1. rhombohedral lanthanum aluminate: DFT-PBE aggregate shear modulus 95.7 GPa, Young's modulus (isotropic average) 244 GPa, Poisson's ratio (polycrystalline average) 0.275, stiffness matrix element C11 319 GPa, stiffness matrix element C12 129 GPa, stiffness matrix element C13 93.4 GPa [experimental value: C11 337 GPa (Brillouin scattering and ultrasound), C12 151 GPa (Brillouin scattering and ultrasound), C13 93 GPa (Brillouin scattering and ultrasound)]
2. titanium silicon carbide MAX phase: rev-vdW-DF2 bulk modulus 189 GPa [experimental value: bulk modulus 206 GPa (diamond-anvil cell XRD)]